Crystal, Space group, System, Functional, Volume [Å³/atom], measured
Li3CeBi2, P-3m1, biaxially strained by +0.75% in the (10-10) plane, DFT (r2SCAN), 24.5, "unstrained Li3CeBi2 (P-3m1): volume 23.63 Å³/atom (200 K, diffraction)"
NaLi2Zr3Rh3Sn3, Imm2, under 3 GPa, DFT-PBEsol, 16.4, -
Mg4CuGa, I422, biaxially strained by -3% in the (100) plane, DFT (LDA), 17.6, -
CsZnTlF4, I4mm, -, SevenNet-0 (machine-learned potential), 19.4, -
Mo2Sn3Sb, Fmm2, -, HSEsol, 19.9, -
Ca2PdAu, Fm-3m, -, DFT (LDA), 20.8, -
MoSe3, Im-3, -, DFT-PBEsol, 21.3, -
Al4P2AsSb, R3m, biaxially strained by +1.5% in the (0001) plane, DFT (r2SCAN), 23.7, -